{"compound": "Sc3Al2N5", "space_group": "C2/m", "system": "(100) facet, thickness t = 13.9 Å", "method": "HSE06+D3(BJ)", "theoretical band gap [eV]": 2.06}
{"compound": "Pt5Rh3", "space_group": "I4/mmm", "method": "DFT (PBEsol)", "density [g/cm³]": 18.46, "mean distance to the nearest neighbour [Å]": 2.733, "lattice constant a [Å]": 5.469, "lattice constant c [Å]": 7.724, "mean distance from Rh to its 12 nearest neighbours [Å]": 2.733, "mean distance from Pt to its 12 nearest neighbours [Å]": 2.733}
{"compound": "Ni2In3", "space_group": "P-3m1", "method": "MACE-MPA-0 (machine-learned potential)", "volume [Å³ per atom]": 18.3, "observed": "volume 17.65 Å³/atom (diffraction)"}
{"compound": "TlSe", "space_group": "I4/mcm", "system": "(101) facet, thickness t = 10.3 Å", "method": "hybrid DFT (HSE06)", "theoretical smallest direct gap [eV]": 1.392, "observed": "bulk TlSe (I4/mcm): smallest direct gap 0.99 eV (in the basal plane, polarised optical measurement)"}
{"compound": "SnSiGe2", "space_group": "P3m1", "system": "(11-20) facet, d_slab = 8.2 Å, hydrogen termination", "method": "DFT-LDA", "theoretical band gap [eV]": 1.35}
{"compound": "Sc3Ga2B4Al3N12", "space_group": "P3", "method": "MACE-MPA-0 (machine-learned potential)", "formation energy [eV per atom]": -0.94}
{"compound": "GaCl2", "space_group": "Pnna", "system": "(001) facet, thickness t = 14.2 Å", "method": "DFT (PBE)", "ionization potential [eV]": 6.96}
{"compound": "InGaAsSb", "space_group": "P3m1", "system": "(11-20) facet, thickness t = 10.7 Å", "method": "DFT (PBEsol)", "electron affinity [eV]": 4.05}
{"compound": "Nb7W", "space_group": "Im-3m", "method": "DFT (PBEsol)", "density [g/cm³]": 10.07, "mean distance to the nearest neighbour [Å]": 2.816, "lattice constant a [Å]": 6.504, "mean distance from Nb to its 8 nearest neighbours [Å]": 2.816, "mean distance from W to its 8 nearest neighbours [Å]": 2.816}
{"compound": "orthorhombic GeSe", "system": "nanosheet, 2-layer", "method": "DFT (PBE)", "electron affinity [eV]": 3.44, "observed": "GeSe (Pnma): electron affinity 4.27 eV (ionisation energy less the band gap)"}
{"compound": "WMoSe4", "space_group": "Pmma", "system": "nanosheet, 4-layer", "method": "DFT-LDA", "remark": "doubtful", "mean electron effective mass [electron masses]": 0.75}
{"compound": "GeSiN2O", "space_group": "P21", "system": "B substituting for Si, 1 in 6", "method": "DFT (PBEsol)", "lattice constant a [Å]": 5.323, "lattice constant b [Å]": 4.946, "lattice constant c [Å]": 5.351, "mean distance from the doped site to its 4 nearest neighbours [Å]": 1.549, "change in volume per atom [%]": -2.484}
{"compound": "theta-TaN", "method": "DFT (PBEsol)", "density of states within about 0.2 eV of the Fermi level [states/eV per atom]": 0.035}
{"compound": "InOBr", "space_group": "Pmmn", "method": "PBE+D3(BJ)", "mean electron effective mass [electron masses]": 0.26}
{"compound": "L11 NiCu", "space_group": "R-3m", "system": "(11-20) facet, thickness t = 3.8 Å", "method": "DFT (PBEsol)", "net magnetic moment [μB per atom]": 0.28}
{"compound": "CoCuAl2", "space_group": "P4/mmm", "method": "DFT-LDA", "net magnetic moment [μB per atom]": 0.00}